Computed values

Task: estimate the PBE result for the (0001) surface of β-Ge3N4 [P63/m] (4.7 Å film).
Answer: calculated smallest direct gap 0.403 eV

Q: What does HSE06@PBE give for the (100) surface of SiO2 [Pna21] (5.1 Å film)?
A: The calculated smallest direct gap is 7.466 eV.
Experimentally, bulk SiO2 (P42/mnm) has an optical gap of 8.75 eV (single crystal, 290 K, optical absorption threshold).

Q: What does vdW-DF give for the (001) surface of ZnWO4 [P2/c] (10.0 Å film)?
A: The calculated smallest direct gap is 3.349 eV.

Task: estimate the RPBE result for the (010) surface of Ge2BiSbTe5 [Cm] (12.3 Å film).
Answer: calculated smallest direct gap 0.709 eV

Task: estimate the PBE0+D3(BJ) result for the (100) surface of In2O3 [C2/m] (6.4 Å film).
Answer: calculated smallest direct gap 3.192 eV
Experimentally, bulk In2O3 (bixbyite, Ia-3) has a band gap of 2.93 eV.

Task: estimate the PBEsol result for the (11-20) surface of GaInAsSb [R3m] (8.8 Å film).
Answer: calculated smallest direct gap 0.854 eV

Q: What does PW91 give for LaVN2F2 [Imma]?
A: The calculated smallest direct gap is 1.333 eV.

Task: estimate the PBE+D3(BJ) result for PbZnSeTe [R3m].
Answer: calculated smallest direct gap 1.011 eV

Q: What does PBE give for a freestanding sheet of 1T-PtS2 (4 layers)?
A: The calculated smallest direct gap is 0.998 eV.

Q: What does HSE06@PBE give for the (10-10) surface of In3AlGa2N6 [P31m] (5.1 Å film)?
A: The calculated smallest direct gap is 1.571 eV.

Q: What does HSE06@PBE give for the (010) surface of MgCdZnO3 [Cm] (6.6 Å film)?
A: The calculated smallest direct gap is 3.104 eV.

Q: What does PBE give for the (100) surface of orthorhombic MgSiN2 [Pna21] (5.3 Å film)?
A: The calculated smallest direct gap is 2.334 eV.
As measured, MgSiN2 (Pna21) has a smallest direct gap of 6.35 eV (film, optical transmittance).